InF3 (R-3c) | r²SCANh | calculated minimum direct band gap 6.25 eV [lab value: band gap 8.2 eV]
Ba2GaSe4 (P21/c), on the r2SCAN+rVV10 structure | G0W0@HSE06 | calculated minimum direct band gap 2.71 eV [lab value: band gap 1.63 eV (UV/vis/NIR diffuse reflectance)]